Relaxed structures from a DFT study of Bi on Ta's site in Ta3N5 (Cmcm)

They can include metastable forms and reference structures, such as a clean host or a free molecule. Learned potentials proposed many of the starting structures, and made any amorphous part.

A periodic cell (BiN50Ta29, charge -2), relaxed in r2SCAN with forces of up to 0.17 eV/Å left:
80
Lattice="0 -10.2616 0 0 0 10.2984 -9.6807 -5.1308 0" pbc="T T T"
Ta -7.728 -11.626 0.626
Ta -3.859 -11.615 0.635
Ta -9.676 -6.484 0.581
Ta -5.809 -6.486 0.637
Ta -1.936 -6.494 0.628
N -9.679 -12.205 0.746
N -5.8 -12.212 0.767
N -7.749 -7.073 0.763
N -3.877 -7.081 0.764
N -1.931 -1.943 0.762
N -7.739 -9.784 1.242
N -3.897 -9.765 1.238
N -0.004 -9.755 1.166
N -1.954 -4.652 1.241
N -5.786 -4.634 1.237
N -0.002 -2.499 2.517
N -7.73 -12.693 2.567
Ta -7.748 -8.264 2.57
Ta -3.898 -8.228 2.568
Ta -0.011 -8.226 2.562
N -5.818 -7.551 2.553
N -1.949 -7.564 2.565
Ta -5.805 -3.096 2.576
Ta -1.954 -3.131 2.572
N -3.864 -2.411 2.555
N -9.675 -14.989 3.748
N -7.7 -9.777 3.924
N -3.877 -9.754 3.934
N -5.793 -4.628 3.931
N -1.968 -4.647 3.922
N -5.769 -12.203 4.348
N -9.678 -12.138 4.31
N -3.909 -7.061 4.342
N -7.743 -7.114 4.357
Ta -9.678 -6.504 4.4
N -1.937 -1.985 4.362
Ta -7.732 -11.646 4.549
Ta -3.849 -11.61 4.54
Ta -5.826 -6.479 4.547
Ta -1.946 -6.513 4.548
Ta -7.751 -8.899 5.746
Ta -1.925 -3.766 5.748
Ta -3.909 -8.854 5.767
Ta -5.764 -3.726 5.766
Bi -9.679 -14.117 5.891
N -7.592 -13.284 5.946
N -5.815 -8.231 5.921
N -2.085 -8.154 5.947
N -3.857 -3.105 5.919
N -9.675 -8.525 5.965
N -9.676 -5.965 6.279
N -7.642 -10.715 6.387
N -3.847 -10.716 6.382
N -5.839 -5.586 6.385
N -2.033 -5.585 6.382
Ta -3.846 -12.255 7.737
Ta -7.691 -12.223 7.734
Ta -9.674 -7.229 7.717
Ta -5.82 -7.13 7.742
Ta -1.959 -7.094 7.742
N -5.748 -12.944 7.783
N -7.734 -7.873 7.759
N -3.923 -7.809 7.794
N -1.941 -2.741 7.756
N -9.675 -12.716 7.879
N -9.675 -5.601 9.015
N -7.671 -10.715 9.099
N -3.861 -10.722 9.08
N -5.812 -5.593 9.081
N -1.995 -5.586 9.096
N -7.721 -13.417 9.552
Ta -0.002 -8.861 9.649
N -5.818 -8.264 9.583
N -1.952 -8.29 9.551
N 0 -3.179 9.603
N -3.86 -3.129 9.581
Ta -7.742 -8.872 9.693
Ta -3.889 -8.87 9.677
Ta -5.799 -3.743 9.681
Ta -1.951 -3.744 9.692

A periodic cell (BiN50Ta29, charge -1, atomic moments summing to 0.8 μB), relaxed in r2SCAN:
80
Lattice="0 -10.2616 0 0 0 10.2984 -9.6807 -5.1308 0" pbc="T T T"
Ta -7.737 -11.633 0.626
Ta -3.87 -11.624 0.624
Ta -5.808 -6.497 0.627
Ta -1.937 -6.505 0.632
Ta 0 -1.366 0.59
N -0.001 -7.091 0.739
N -5.808 -12.224 0.759
N -7.75 -7.089 0.758
N -3.878 -7.094 0.757
N -1.939 -1.957 0.76
N -7.738 -9.79 1.237
N -3.895 -9.774 1.229
N -0.004 -9.773 1.181
N -1.951 -4.658 1.235
N -5.798 -4.644 1.228
N -0.005 -2.487 2.532
N -7.743 -12.698 2.562
Ta -7.743 -8.263 2.565
Ta -3.893 -8.239 2.567
Ta -0.016 -8.249 2.557
N -5.814 -7.559 2.553
N -1.948 -7.568 2.558
Ta -5.818 -3.107 2.572
Ta -1.966 -3.131 2.567
N -3.877 -2.424 2.556
N -0.005 -9.855 3.785
N -7.711 -9.783 3.919
N -3.884 -9.77 3.925
N -1.972 -4.651 3.917
N -5.798 -4.64 3.925
N -0.006 -7.039 4.327
N -5.792 -12.217 4.358
N -7.738 -7.115 4.351
N -3.898 -7.084 4.352
N -1.948 -1.987 4.358
Ta 0 -1.41 4.412
Ta -7.744 -11.64 4.531
Ta -3.864 -11.627 4.528
Ta -5.82 -6.494 4.535
Ta -1.945 -6.504 4.535
Ta -7.747 -8.901 5.752
Ta -3.907 -8.883 5.756
Ta -5.777 -3.753 5.761
Ta -1.936 -3.767 5.754
N -7.632 -13.328 5.937
Bi -0.003 -8.965 5.862
N -5.817 -8.254 5.914
N -2.055 -8.198 5.941
N 0.001 -3.275 5.901
N -3.864 -3.128 5.909
N -9.671 -5.889 6.313
N -7.693 -10.727 6.376
N -3.849 -10.734 6.373
N -5.837 -5.603 6.378
N -1.992 -5.597 6.375
Ta -3.852 -12.268 7.728
Ta -7.696 -12.236 7.744
N -7.742 -7.886 7.746
Ta -9.677 -7.215 7.728
Ta -5.819 -7.142 7.734
N -1.939 -2.748 7.74
N -5.768 -12.942 7.756
N -3.913 -7.815 7.767
N -0.001 -7.669 7.835
Ta -1.967 -7.105 7.754
N -0.001 -0.482 9.026
N -7.703 -10.729 9.088
N -3.863 -10.735 9.071
N -5.817 -5.605 9.073
N -1.984 -5.598 9.089
N -7.73 -13.427 9.541
N -1.952 -8.296 9.545
N -5.818 -8.278 9.565
N -0.003 -3.182 9.59
N -3.868 -3.144 9.562
Ta -7.746 -8.884 9.689
Ta -3.889 -8.884 9.676
Ta -0.006 -8.876 9.653
Ta -5.806 -3.755 9.681
Ta -1.953 -3.752 9.691

A periodic cell (BiN50Ta29, charge +1, atomic moments summing to 0.7 μB), relaxed in r2SCAN with forces of up to 0.67 eV/Å left:
80
Lattice="0 -10.2616 0 0 0 10.2984 -9.6807 -5.1308 0" pbc="T T T"
Ta -7.716 -11.589 0.593
Ta -3.868 -11.59 0.574
Ta -9.616 -6.448 0.556
Ta -5.749 -6.446 0.578
N -5.792 -12.194 0.737
N -7.69 -7.053 0.738
Ta -1.908 -6.517 0.667
N -1.903 -1.949 0.736
N -9.642 -12.212 0.773
N -3.844 -7.092 0.756
N -9.652 -14.894 1.213
N -3.866 -9.753 1.206
N -7.673 -9.735 1.19
N -2.016 -4.654 1.232
N -5.788 -4.614 1.184
Ta -7.617 -8.258 2.532
N -9.641 -7.587 2.475
N -1.905 -7.563 2.546
Ta -5.829 -3.109 2.543
Ta -2.014 -3.096 2.504
N -3.887 -2.415 2.522
Ta -9.652 -13.412 2.648
N -7.743 -12.689 2.562
Ta -3.818 -8.274 2.608
N -5.728 -7.562 2.575
N -0.003 -9.872 3.922
N -3.7 -9.777 3.941
N -7.753 -9.734 3.916
N -5.692 -4.638 3.902
N -1.84 -4.609 3.859
Ta -9.657 -6.644 4.181
N -5.822 -12.23 4.322
N -7.681 -7.037 4.328
N -1.949 -2.013 4.322
N -0.008 -7.091 4.369
Ta -1.857 -6.398 4.392
Ta -7.774 -11.622 4.526
Ta -3.906 -11.634 4.487
N -3.769 -7.167 4.476
Ta -5.724 -6.473 4.52
Ta -7.756 -8.814 5.738
Ta -3.951 -8.973 5.84
Ta -5.745 -3.706 5.758
Ta -1.901 -3.732 5.761
N -7.63 -13.314 5.91
N -5.834 -8.279 5.924
N -9.677 -8.014 5.857
N -3.793 -3.122 5.863
Bi -9.396 -14.568 6.138
N -4.355 -10.788 6.272
N -1.879 -5.704 6.278
N -5.829 -5.572 6.346
N -7.784 -10.657 6.353
N -2.012 -9.694 6.599
N -1.81 -10.892 7.017
N -3.78 -7.762 7.619
N -5.722 -12.892 7.705
Ta -7.67 -12.173 7.699
Ta -3.73 -12.191 7.668
N -7.77 -7.711 7.721
Ta -5.788 -7.095 7.698
N -1.902 -3.042 7.731
N -9.646 -12.799 7.778
Ta -1.847 -6.99 7.839
Ta -0.104 -1.996 7.772
N -3.825 -10.694 9.046
N -5.733 -5.566 9.042
N -9.586 -5.537 9.024
N -7.709 -10.671 9.065
N -1.847 -5.594 9.112
N -7.695 -13.361 9.504
N -9.67 -8.226 9.511
N -5.761 -8.247 9.472
N -3.831 -3.092 9.51
Ta -7.699 -8.816 9.63
N -1.905 -8.27 9.572
Ta -5.768 -3.699 9.622
Ta -9.631 -13.932 9.712
Ta -3.829 -8.848 9.671
Ta -1.944 -3.712 9.715

A periodic cell (BiN50Ta29, charge +3, atomic moments summing to 0.7 μB), relaxed in r2SCAN with forces of up to 1.13 eV/Å left:
80
Lattice="0 -10.2616 0 0 0 10.2984 -9.6807 -5.1308 0" pbc="T T T"
Ta -7.732 -11.62 0.615
Ta -3.867 -11.619 0.588
Ta -9.625 -6.481 0.597
Ta -5.745 -6.465 0.596
N -5.804 -12.214 0.736
N -7.689 -7.079 0.732
Ta -1.91 -6.522 0.666
N -1.906 -1.98 0.716
N -9.655 -12.252 0.778
N -3.836 -7.11 0.755
N -9.661 -14.928 1.235
N -7.672 -9.757 1.203
N -3.868 -9.772 1.208
N -2.02 -4.66 1.223
N -5.822 -4.635 1.197
Ta -7.622 -8.253 2.532
N -9.655 -7.58 2.477
Ta -5.824 -3.101 2.541
Ta -2.016 -3.111 2.504
N -3.877 -2.413 2.522
N -7.748 -12.698 2.569
Ta -3.813 -8.279 2.608
N -5.731 -7.564 2.578
N -1.908 -7.566 2.554
Ta -9.661 -13.415 2.687
N -7.749 -9.714 3.918
N -5.649 -4.635 3.89
N -1.842 -4.589 3.881
N -9.65 -14.966 4.035
N -3.718 -9.771 3.954
Ta -9.669 -6.632 4.176
N -5.806 -12.218 4.309
N -0.004 -7.062 4.348
N -7.694 -7.023 4.319
N -1.952 -1.995 4.345
Ta -1.861 -6.385 4.393
Ta -7.777 -11.599 4.5
Ta -3.901 -11.625 4.492
N -3.777 -7.159 4.479
Ta -5.734 -6.465 4.495
Ta -7.802 -8.815 5.73
Ta -5.7 -3.722 5.72
Ta -4.069 -8.922 5.812
Ta -1.897 -3.706 5.785
N -7.564 -13.251 5.864
N -5.873 -8.279 5.901
N -3.797 -3.127 5.885
N -0.002 -2.826 5.877
Bi -9.044 -14.669 6.202
N -4.296 -10.78 6.316
N -1.864 -5.68 6.279
N -5.886 -5.575 6.335
N -7.853 -10.649 6.356
N -1.847 -9.582 6.446
N -1.714 -10.652 6.933
N -3.758 -7.788 7.563
N -9.651 -12.909 7.684
N -5.769 -12.919 7.725
Ta -3.871 -12.24 7.707
Ta -7.698 -12.15 7.711
N -7.738 -7.743 7.733
Ta -5.774 -7.088 7.723
N -1.932 -2.908 7.746
Ta -1.837 -6.987 7.807
Ta -0.014 -2.068 7.879
N -3.769 -10.723 9.044
N -9.638 -5.58 9.013
N -5.732 -5.587 9.048
N -7.702 -10.694 9.075
N -1.835 -5.604 9.096
N -7.735 -13.381 9.5
N -9.651 -8.29 9.527
N -5.733 -8.27 9.465
N -1.902 -8.273 9.538
N -3.874 -3.134 9.538
Ta -9.655 -13.957 9.748
Ta -3.809 -8.879 9.693
Ta -7.656 -8.85 9.664
Ta -5.81 -3.723 9.655
Ta -1.978 -3.724 9.695

A periodic cell (BiN50Ta29, charge +4), relaxed in r2SCAN with forces of up to 0.34 eV/Å left:
80
Lattice="0 -10.2616 0 0 0 10.2984 -9.6807 -5.1308 0" pbc="T T T"
Ta -1.911 -6.418 0.425
N -9.679 -12.279 0.51
Ta -9.63 -6.746 0.505
Ta -3.932 -11.7 0.599
Ta -7.735 -11.603 0.597
Ta -5.754 -6.481 0.616
N -1.988 -2.071 0.729
N -5.835 -12.267 0.754
N -7.695 -7.01 0.798
N -3.731 -7.127 0.952
N -4.098 -9.85 1.183
N -7.801 -9.748 1.215
N -1.817 -4.68 1.234
N -5.79 -4.647 1.235
N -1.116 -10.226 1.549
N -1.915 -9.574 1.998
N -7.701 -12.511 2.593
Ta -7.82 -8.258 2.609
Ta -4.128 -8.317 2.565
N -5.879 -7.657 2.58
Ta -5.81 -3.108 2.595
Ta -1.948 -3.137 2.587
N -3.871 -2.452 2.579
N -0.019 -2.36 2.586
Bi -0.069 -7.937 2.768
N -3.872 -9.8 3.935
N -5.809 -4.63 3.925
N -9.524 -14.861 4.03
N -7.76 -9.72 3.959
N -1.878 -4.608 3.962
N -3.759 -7.082 4.186
N -5.781 -12.231 4.402
N -7.703 -7.038 4.39
N -1.903 -1.949 4.395
Ta -3.859 -11.645 4.529
Ta -5.752 -6.469 4.545
Ta -7.682 -11.545 4.604
Ta -9.623 -6.458 4.551
N -9.672 -11.983 4.689
Ta -1.943 -6.357 4.769
Ta -3.845 -8.915 5.739
Ta -9.631 -13.975 5.803
Ta -7.676 -8.81 5.789
Ta -5.78 -3.721 5.758
Ta -1.905 -3.613 5.778
N -7.7 -13.375 5.949
N -1.932 -8.252 5.945
N -9.629 -8.182 5.948
N -5.751 -8.231 5.874
N -3.837 -3.113 5.911
N -3.849 -10.722 6.376
N -7.571 -10.649 6.41
N -5.716 -5.589 6.36
N -2.063 -5.504 6.46
N -0.007 -0.405 6.476
N -5.751 -12.934 7.717
N -9.659 -12.818 7.701
Ta -7.598 -12.197 7.7
Ta -3.836 -12.242 7.706
N -3.901 -7.856 7.723
N -7.703 -7.767 7.75
Ta -9.618 -7.062 7.703
Ta -5.767 -7.092 7.719
Ta -2.048 -7.149 7.712
N -1.881 -2.672 7.76
N -2.07 -5.567 9.029
N -3.822 -10.758 9.06
N -7.622 -10.695 9.065
N -5.722 -5.613 9.095
N -9.637 -5.515 9.293
Ta -9.651 -13.805 9.374
N -7.699 -13.407 9.487
N -1.969 -8.305 9.468
N -3.88 -3.161 9.515
N -9.636 -8.257 9.568
N -5.762 -8.246 9.578
Ta -7.647 -8.883 9.676
Ta -3.878 -8.946 9.67
Ta -5.807 -3.756 9.688
Ta -1.979 -3.677 9.665

A periodic cell (BiN100Ta59), relaxed in r2SCAN:
160
Lattice="5.8084 -5.1308 10.2984 5.8084 -5.1308 -10.2984 13.553 5.1308 0" pbc="T T T"
Ta 15.493 -1.382 -9.685
N 13.559 -1.978 -9.542
N 5.811 -4.707 -9.21
Ta 9.703 -3.128 -7.725
Ta 13.555 -3.116 -7.724
N 11.628 -2.423 -7.724
N 15.494 -2.438 -7.724
N 9.674 -4.657 -6.374
N 13.55 -4.652 -6.379
N 15.502 0.468 -6.372
N 5.811 -4.707 -6.238
N 9.693 -1.98 -5.895
N 13.559 -1.978 -5.907
N 17.421 -2.001 -5.904
N 21.302 -1.999 -5.906
Ta 9.677 -6.509 -5.77
Ta 11.621 -1.376 -5.763
Ta 15.492 -1.382 -5.763
Ta 7.757 -1.367 -5.733
Ta 19.361 -1.435 -5.736
Ta 9.68 -3.767 -4.531
Ta 13.552 -3.767 -4.535
Ta 17.419 -3.781 -4.53
Ta 15.496 1.356 -4.531
Ta 5.811 -3.786 -4.437
N 3.872 -3.167 -4.363
N 7.749 -3.164 -4.359
N 11.618 -3.171 -4.383
N 15.489 -3.175 -4.385
N 19.361 -3.181 -4.381
N 13.554 1.953 -4.396
N 9.672 -5.621 -3.932
N 13.557 -5.618 -3.936
N 7.762 -0.476 -3.901
N 11.624 -0.491 -3.921
N 15.498 -0.496 -3.922
N 19.362 -0.511 -3.88
N 11.617 -7.821 -2.602
Ta 9.674 -7.153 -2.587
Ta 13.566 -7.149 -2.59
N 9.685 -2.703 -2.568
N 13.555 -2.708 -2.575
N 17.423 -2.724 -2.572
N 21.295 -2.718 -2.578
Ta 3.866 -2.022 -2.562
Ta 7.757 -2.018 -2.559
Ta 11.623 -2.028 -2.573
Ta 15.494 -2.032 -2.573
Ta 19.362 -2.043 -2.553
N 11.615 2.407 -2.576
N 15.487 2.414 -2.571
Ta 13.553 3.088 -2.595
N 5.808 -2.69 -2.546
N 9.664 -5.608 -1.247
N 13.572 -5.607 -1.248
N 17.433 -5.622 -1.228
N 21.309 -5.626 -1.228
N 3.866 -0.49 -1.217
N 7.75 -0.487 -1.214
N 11.616 -0.499 -1.223
N 15.498 -0.498 -1.225
N 19.36 -0.493 -1.216
N 9.68 -8.297 -0.786
N 13.557 -8.295 -0.79
N 3.873 -3.174 -0.758
N 7.744 -3.164 -0.754
N 11.618 -3.17 -0.758
N 15.491 -3.168 -0.76
N 19.362 -3.178 -0.753
N 13.553 1.949 -0.768
N 9.68 1.956 -0.764
Ta 11.619 -8.916 -0.712
Ta 5.81 -3.771 -0.606
Ta 9.679 -3.762 -0.617
Ta 13.556 -3.762 -0.619
Ta 17.424 -3.774 -0.617
Ta 21.303 -3.775 -0.619
Ta 11.61 1.349 -0.62
Ta 7.743 1.364 -0.615
Ta 15.496 1.35 -0.62
Ta 9.669 -6.499 0.586
Ta 13.566 -6.497 0.584
Ta 17.43 -6.507 0.615
Ta 3.869 -1.379 0.621
Ta 7.746 -1.374 0.626
Ta 11.618 -1.383 0.623
Ta 15.49 -1.382 0.62
Ta 19.359 -1.377 0.624
Ta 13.553 3.696 0.587
N 11.618 -7.072 0.698
N 15.501 -7.111 0.746
N 21.288 -1.983 0.747
N 5.806 -1.974 0.764
N 9.681 -1.974 0.765
N 13.555 -1.977 0.763
N 17.424 -1.983 0.76
N 11.612 3.13 0.755
N 15.494 3.132 0.756
N 5.806 -4.655 1.231
N 9.659 -4.652 1.217
N 13.572 -4.652 1.217
N 17.423 -4.658 1.226
N 21.309 -4.663 1.223
N 3.864 0.474 1.224
N 7.739 0.479 1.229
N 11.616 0.468 1.228
N 15.486 0.469 1.227
Bi 11.619 -8.333 2.574
N 9.601 -7.5 2.574
N 13.637 -7.497 2.574
Ta 5.806 -3.118 2.574
Ta 9.675 -3.13 2.574
Ta 13.554 -3.131 2.574
Ta 17.42 -3.123 2.574
Ta 21.277 -3.135 2.574
N 11.618 -2.451 2.574
N 3.869 -2.44 2.574
N 7.744 -2.437 2.574
N 15.491 -2.439 2.574
N 19.354 -2.432 2.574
Ta 11.611 2.003 2.574
Ta 15.489 2.003 2.574
N 13.553 2.705 2.573
N 5.808 -4.655 3.917
N 9.66 -4.652 3.931
N 13.574 -4.653 3.932
N 17.425 -4.658 3.923
N 11.617 0.468 3.921
N 15.487 0.468 3.922
N 5.806 -1.974 4.385
N 9.681 -1.974 4.383
N 13.554 -1.977 4.385
N 17.423 -1.982 4.389
N 21.288 -1.984 4.402
N 11.617 -7.073 4.45
Ta 7.745 -1.374 4.523
Ta 11.617 -1.384 4.526
Ta 15.489 -1.382 4.529
Ta 19.359 -1.377 4.526
Ta 9.668 -6.498 4.563
Ta 5.811 -3.771 5.754
Ta 9.68 -3.763 5.766
Ta 13.557 -3.762 5.768
Ta 17.425 -3.773 5.765
Ta 15.497 1.35 5.769
N 3.874 -3.174 5.907
N 7.744 -3.165 5.903
N 11.619 -3.171 5.907
N 15.492 -3.168 5.909
N 9.664 -5.608 6.396
N 11.614 -0.499 6.372
N 15.496 -0.498 6.375
N 19.359 -0.493 6.366
N 9.685 -2.703 7.718
N 13.555 -2.707 7.725
Ta 11.623 -2.028 7.722
Ta 15.494 -2.032 7.723
N 19.362 -0.51 9.029
N 11.618 -3.171 9.532
Ta 9.68 -3.766 9.68

A periodic cell (BiN100Ta59, charge +2), relaxed in r2SCAN with forces of up to 0.15 eV/Å left:
160
Lattice="5.8084 -5.1308 10.2984 5.8084 -5.1308 -10.2984 13.553 5.1308 0" pbc="T T T"
Ta 15.472 -1.408 -9.651
N 13.549 -2.013 -9.548
N 18.404 0.119 -8.905
N 17.355 0.238 -8.35
Ta 9.662 -3.08 -7.723
Ta 13.534 -3.125 -7.727
N 11.606 -2.421 -7.727
N 15.477 -2.445 -7.718
N 13.545 -4.662 -6.385
N 9.659 -4.643 -6.393
N 15.424 0.441 -6.343
N 5.92 -4.685 -6.236
N 9.685 -1.992 -5.885
N 13.542 -1.998 -5.907
N 17.42 -1.99 -5.917
N 21.299 -1.998 -5.912
Ta 9.673 -6.491 -5.813
Ta 11.613 -1.384 -5.755
Ta 15.483 -1.416 -5.763
Ta 7.735 -1.356 -5.737
Ta 19.359 -1.4 -5.738
Ta 5.822 -3.793 -4.465
Ta 9.673 -3.756 -4.545
Ta 13.546 -3.762 -4.542
Ta 17.417 -3.782 -4.542
Ta 15.52 1.322 -4.532
N 11.613 -3.177 -4.38
N 15.486 -3.17 -4.394
N 19.354 -3.181 -4.394
N 13.597 1.999 -4.386
N 3.866 -3.17 -4.322
N 7.749 -3.162 -4.348
N 9.655 -5.629 -3.964
N 13.566 -5.616 -3.947
N 7.81 -0.468 -3.889
N 11.66 -0.491 -3.914
N 15.508 -0.501 -3.908
N 19.301 -0.511 -3.857
Ta 9.586 -7.16 -2.674
N 11.619 -7.789 -2.617
Ta 13.635 -7.101 -2.59
N 9.689 -2.715 -2.557
N 13.567 -2.718 -2.577
N 17.417 -2.737 -2.576
N 21.264 -2.721 -2.608
Ta 7.751 -2.011 -2.56
Ta 11.638 -2.035 -2.57
Ta 15.496 -2.04 -2.573
Ta 19.332 -2.042 -2.585
N 11.656 2.418 -2.563
Ta 13.585 3.149 -2.599
N 5.812 -2.687 -2.52
Ta 3.872 -2.039 -2.49
N 15.48 2.427 -2.533
N 9.566 -5.573 -1.318
N 13.658 -5.605 -1.249
N 17.469 -5.614 -1.224
N 21.413 -5.645 -1.219
N 3.91 -0.502 -1.188
N 7.742 -0.496 -1.202
N 11.6 -0.529 -1.215
N 15.503 -0.498 -1.226
N 19.418 -0.499 -1.197
Ta 11.609 -8.73 -0.907
N 9.626 -8.317 -0.843
N 13.574 -8.324 -0.797
N 11.638 -3.2 -0.77
N 19.358 -3.139 -0.754
N 9.667 1.95 -0.777
N 3.884 -3.189 -0.73
N 7.75 -3.158 -0.743
N 15.506 -3.15 -0.742
N 13.552 1.957 -0.736
Ta 5.841 -3.771 -0.605
Ta 13.573 -3.771 -0.621
Ta 17.432 -3.771 -0.611
Ta 21.261 -3.811 -0.638
Ta 9.694 -3.694 -0.63
Ta 11.571 1.335 -0.612
Ta 15.528 1.328 -0.618
Ta 7.737 1.354 -0.615
Ta 9.683 -6.441 0.383
N 11.594 -7.096 0.456
Ta 13.551 3.526 0.513
Ta 13.556 -6.508 0.621
Ta 17.426 -6.513 0.616
Ta 7.75 -1.379 0.635
Ta 11.639 -1.396 0.622
Ta 15.499 -1.383 0.632
Ta 19.38 -1.376 0.604
N 15.499 -7.117 0.728
Ta 3.876 -1.362 0.658
N 11.58 2.993 0.724
N 5.816 -1.983 0.781
N 9.689 -2.023 0.757
N 13.567 -1.983 0.768
N 17.453 -1.955 0.785
N 15.504 3.173 0.786
N 21.392 -2.006 0.902
N 20.897 -4.673 1.143
N 5.832 -4.673 1.243
N 9.75 -4.696 1.214
N 13.523 -4.662 1.221
N 17.391 -4.66 1.227
N 11.616 0.424 1.245
N 3.847 0.492 1.238
N 7.745 0.467 1.234
N 15.493 0.476 1.221
Bi 11.441 -8.19 2.605
N 13.579 -7.416 2.561
Ta 9.696 -3.167 2.58
Ta 17.366 -3.155 2.583
Ta 21.094 -3.214 2.554
Ta 5.824 -3.129 2.56
Ta 13.54 -3.137 2.583
N 3.881 -2.453 2.58
N 7.763 -2.459 2.581
N 11.618 -2.464 2.585
N 19.317 -2.52 2.594
N 15.484 -2.437 2.58
Ta 11.606 1.984 2.57
Ta 15.485 2.006 2.588
N 13.544 2.679 2.57
N 5.842 -4.679 3.922
N 17.409 -4.658 3.941
N 13.57 -4.644 3.94
N 11.607 0.458 3.923
N 15.501 0.459 3.914
N 9.692 -4.671 3.954
N 21.393 -1.999 4.238
N 5.808 -1.984 4.38
N 9.69 -2.001 4.397
N 13.57 -1.972 4.391
N 17.465 -1.96 4.387
Ta 7.746 -1.374 4.51
Ta 11.64 -1.386 4.532
Ta 15.509 -1.387 4.537
Ta 19.403 -1.399 4.547
N 11.595 -6.983 4.594
Ta 9.693 -6.438 4.767
Ta 5.83 -3.756 5.7
Ta 15.478 1.343 5.745
Ta 13.582 -3.761 5.783
Ta 17.453 -3.775 5.78
Ta 9.69 -3.68 5.772
N 3.878 -3.192 5.898
N 7.74 -3.152 5.91
N 11.64 -3.168 5.919
N 15.528 -3.167 5.908
N 11.629 -0.494 6.372
N 15.486 -0.494 6.375
N 19.414 -0.474 6.386
N 9.606 -5.562 6.467
N 9.706 -2.68 7.711
N 13.58 -2.693 7.722
Ta 11.667 -2.01 7.724
Ta 15.527 -2.024 7.722
N 19.399 -0.45 9.201
N 11.623 -3.167 9.521
Ta 9.696 -3.769 9.691
